r2SCAN meta-GGA run on rhombohedral Sc₂Se₃ (scandium(III) selenide) (R3̄c, No. 167) finished: compression modulus = 72 GPa
r2SCAN meta-GGA run on ScZr6N8 (Fm-3m), (100) surface finished: E_surf = 1.48 J/m2
r2SCAN meta-GGA run on hexagonal ScMg₂AlB₈ (P6/mmm, No. 191) finished: phonon-limited resistivity at 300 K along the most conductive direction (r2SCAN) = 6.67 μΩ·cm, r2SCAN electrical resistivity anisotropy ratio (max/min) = 3.49, r2SCAN electron-phonon resistivity at 77 K in the Ziman approximation = 0.24 μΩ·cm, temperature coefficient of the phonon-limited resistivity at 300 K = 0.580 % per K, r2SCAN Drude scattering time τ at 300 K = 24.0 fs, r2SCAN plasma frequency = 4.83 eV
AMSET without the carriers' screening of phonons (r2SCAN's bands fitted to HSE06's, with spin-orbit coupling) run on trigonal HgTe₅ (P3₂21, No. 154), temperature: 300, bands: hse06, carriers: electrons, doping: 19 finished: POP share of the total electron scattering rate at 300 K (pure crystal) = 81 %, polar optical phonon scattering rate of electrons in the pure crystal at 300 K = 35.9 per ps, electrical conductivity at an electron concentration of 10¹⁹ cm⁻³ and 300 K (AMSET) = 68 S/cm, n-type Seebeck coefficient S (10¹⁹ cm⁻³, 300 K, AMSET) = -354 μV/K
an optimally tuned hybrid with spin-orbit coupling run on rhombohedral LuCuZn₂Te₄ (R3m, No. 160) finished: calculated Eg = 1.24 eV
r2SCAN+rVV10 run on rhombohedral La₃Mg₂As₂S₂ (R3̄m, No. 166) finished: ΔHf = -1.72 eV/atom
DFT (PBEsol) run on BaPdS (P213) finished: V/N = 23.3 Å³/atom
r2SCAN meta-GGA run on tetragonal LuZrHgIn₅(112) surface (P4/mmm, No. 123) finished: E_vac − EF = 4.08 eV
r2SCAN+rVV10 run on MgGa2SiAs4 (I-4) finished: V/N = 22.9 Å³/atom
DFT (PBEsol) run on Sn3AsTe2 (P-3m1) finished: compression modulus = 55 GPa
r2SCAN+rVV10 run on MgZn3Se4 (I-42m), (103) surface finished: E_surf = 0.70 J/m2
DFT (PBEsol) run on orthorhombic Hf₂TiPt₂AuZn₃(130) surface (Cmcm, No. 63) finished: E_vac − EF = 4.35 eV
r2SCAN meta-GGA run on rhombohedral In₂Pb₂Bi₂Te (R3̄m, No. 166) finished: width of the photon-energy range with indefinite permittivity = 0.00 eV, CIELAB chroma = 2, color coordinate L* = 90, CIELAB a* = -1, colour coordinate b* = -2, plasma energy (minimum over polarisation directions) = 3.78 eV
r2SCAN+rVV10 run on rhombohedral NaIrSe₂ (R3̄m, No. 166) finished: ΔHf = -0.70 eV/atom
r2SCAN meta-GGA run on four-layer hexagonal barium ruthenate finished: V/N = 13.7 Å³/atom [measured: BaRuO3 (R-3m): volume 13.78 Å³/atom (diffraction)]
r2SCAN meta-GGA run on monoclinic Al₂TiO₅ (aluminum titanate) (C2/c, No. 15) finished: V/N = 9.4 Å³/atom